Simulation summary

compound & space group & case & functional & remark & result & lab value \\
\hline
Cd2Zn2S3Se & P3m1 & - & mBJ & - & theoretical band gap 2.6 eV & - \\
zinc blende InP & - & - & LDA & doubtful & ε$_{∞}$ (isotropic average) 12.49; long-wavelength refractive index n$_{∞}$ averaged over polarisation directions 3.534 & electronic permittivity 9.61 (cubic), refractive index 3.45 (zincblende, 298 K) \\
Hf$_{3}$SiO$_{8}$ & Immm & -2.25% biaxial strain in the (100) plane, other dimensions held & HSE06@PBE & - & theoretical direct gap E$_{g}$,dir 4.708 eV & - \\
Hf3CN2 & P-3m1 & - & PET-OMAD-S (machine-learned potential) & without LO-TO splitting & top zone-centre optical mode 629 1/cm & - \\
InGaS2 & P-6m2 & - & RPBE & - & theoretical direct gap E$_{g}$,dir 1.147 eV & - \\
SiC$_{3}$O$_{8}$ & P3m1 & - & revPBE & - & directionally averaged hole effective mass (harmonic mean) 1.478 m_0 & - \\
CdZnW$_{2}$O$_{8}$ & P2 & - & GGA-PBE & - & enthalpy of formation -1.9 eV per atom & - \\
MgSn$_{2}$ZnO$_{4}$ & P4/nmm & - & PBE+D3(BJ) & - & theoretical band gap 1.4 eV & - \\
CuAlO$_{2}$ & Pna2$_{1}$ & - & GGA-PBEsol & doubtful & directionally averaged hole effective mass (harmonic mean) 5.834 m_0 & CuAlO2 (delafossite 3R, R-3m): hole mass 0.6 m_e (single crystal, in the basal plane, 300 K, ARPES) \\
LaTiNO$_{2}$ & Pmma & - & SevenNet-0 (machine-learned potential) & - & V/N 13 Å^3/atom & - \\
MoRu & P4/mmm & on the lattice of TaRu & GGA-PBEsol & - & near-Fermi-level density of states (DOS, window half-width ≈ 0.2 eV) 1.658 states/eV per atom; mean magnitude of the group velocity on the Fermi surface 3.851 10⁵ m/s & - \\
MoCu$_{5}$ & R$\bar{3}$c & +1.5% biaxial strain in the (0001) plane & LDA & - & near-Fermi-level density of states (DOS, window half-width ≈ 0.4 eV) 0.785 states/eV per atom; strain energy E$_{s}$ 5.219 meV per atom; direction-averaged in-plane stress σ$_{ip}$ (positive for tension) 4.662 GPa & - \\